LaCoO3 (R-3c): calculated and measured properties

Lattice constant a
- experiment: 5.444 Å (trigonal perovskite)
- experiment: 3.824 Å (perovskite)
- calculated, PBE: 5.489 Å
- calculated, PBEsol: 5.403 Å
- calculated, LDA: 5.351 Å
- calculated, r2SCAN: 5.423 Å
- calculated, HSE06: 5.394 Å

Lattice constant c
- experiment: 13.092 Å (rhombohedral perovskite (hexagonal axes), ceramic, X-ray diffraction)
- experiment: 13.096 Å (trigonal perovskite)
- experiment: 13.086 Å (295 K, powder XRD)
- calculated, LDA: 12.72 Å
- calculated, r2SCAN: 12.97 Å
- calculated, PBEsol: 12.82 Å
- calculated, HSE06: 12.95 Å
- calculated, PBE: 13.12 Å